GGA-PBEsol run on zirconium, film with its surfaces parallel to the (10-10) planes, with a thickness of about 11 Å finished: workfunction = 3.88 eV
MEAM (force field) run on nickel finished: volume per atom = 10.9 Å3/atom [expt.: volume 10.94 Å³/atom (diffraction)]